Computed values

formula; space group; method; result; observed
tetragonal HgSO4; I4_1/amd, #141; r²SCANh; volume per atom 13.1 A^3/atom; HgSO4 (Pmn21): volume 12.59 Å³/atom (diffraction)
CsMgAuSe2; Cccm; HSE; calculated direct gap Eg^dir 3.03 eV; -